DFT results

In the lab, unstrained GeTe (R3m) shows a shear modulus of 23.4 GPa (ultrasonic pulse-echo time of flight) and a Young's modulus of 50.9 GPa (resonant ultrasound spectroscopy at room temperature). With DFT (PBEsol), we obtain for α-GeTe ((0001) in-plane biaxial strain of -1%) a shear modulus (Hill average) of 34.85 GPa, a Young's modulus (Hill average) of 83.38 GPa, an elastic constant C11 of 110.7 GPa, an elastic constant C12 of 21.74 GPa and an elastic constant C13 of 26.92 GPa.
With DFT (PBEsol), we obtain for hexagonal TaB2 a resistivity times mean free path, ρλ (in the basal plane) of 5.777 10⁻¹⁶ Ω m² and a resistivity times mean free path, ρλ (along c) of 5.428 10⁻¹⁶ Ω m².
Calculations on alpha-Ti (P63/mmc) ((0001) in-plane biaxial strain of -0.8%) with DFT (PBE) yield a resistivity times mean free path, ρλ (in the basal plane) of 13.02 10⁻¹⁶ Ω m², a resistivity times mean free path, ρλ (along c) of 9.917 10⁻¹⁶ Ω m², an energy relative to the unstrained cell of 1.437 meV/atom and a mean in-plane stress, positive in tension of -1.572 GPa.
When WSe2 (P63/mmc) is measured, the Young's modulus is 258.6 GPa (monolayer). Calculations on 3R-WSe2 with rev-vdW-DF2 yield a shear modulus (Hill average) of 35.01 GPa, a Young's modulus (Hill average) of 85.04 GPa, an elastic constant C11 of 191.2 GPa, an elastic constant C12 of 39.06 GPa and an elastic constant C13 of 13.98 GPa.
As measured, HgS (F-43m) has a highest zone-centre phonon of 177 cm⁻¹ (film, optical spectra). Calculations on zinc-blende HgS (P = 3 GPa) with DFT (PBEsol) (remark: without LO-TO splitting) yield a highest zone-center phonon frequency of 191 cm-1.
Calculations on Ca3BN3 (P4/mmm) ((001) in-plane biaxial strain of -2.4%) with DFT (PBEsol) yield a bulk modulus of 101 GPa.
In experiments on ZnF2 (P42/mnm) at ambient pressure, the band gap is 7.0 eV. With DFT-LDA, we obtain for rutile-type ZnF2 (P = 9 GPa) a theoretical smallest direct gap of 3.452 eV.
With DFT (r2SCAN), we obtain for half-Heusler ZrCoSb (F-43m) (fixed ZrCoBi cell) a net magnetic moment of 0.00 μB/atom.
Measurements on RbCl (NaCl type, Fm-3m) find a band gap of 8.2 eV. With DFT (PBE), we obtain for RbCl (Pm-3m) a theoretical band gap of 4.76 eV.
In experiments on Rb2S (Fm-3m) at ambient pressure, the volume is 37.31 Å³/atom (diffraction). Calculations on antifluorite Rb2S (Fm-3m) (P = 4 GPa) with revPBE+D3(BJ) yield a volume of 33.3 Å³/atom.
Experiment gives AlAs (F-43m) a volume of 22.67 Å³/atom (diffraction). With PET-OMAD-S+D3(BJ) (machine-learned potential), we obtain for AlAs a volume of 22.2 Å³/atom.
Calculations on InAlP2 (P-4m2) (+1.6% axial strain in the [110] direction) with DFT (PBE) yield a volume of 23.5 Å³/atom.
Calculations on Mo with LAK yield a density of states within about 0.4 eV of the Fermi level of 0.582 states/eV per atom.
As measured, AgAlO2 (P63/mmc) has a volume of 11.09 Å³/atom (diffraction). Calculations on 2H delafossite AgAlO2 with DFT (PBE) yield a volume of 11.5 Å³/atom.
With DFT-LDA, we obtain for SrAl4 (Fmmm) a theoretical band gap of 0.00 eV.
Calculations on Mg3ZnO4 (I4/mmm) ((001) in-plane biaxial strain of +2.4%) with PBE0@PBE yield a theoretical band gap of 5.12 eV.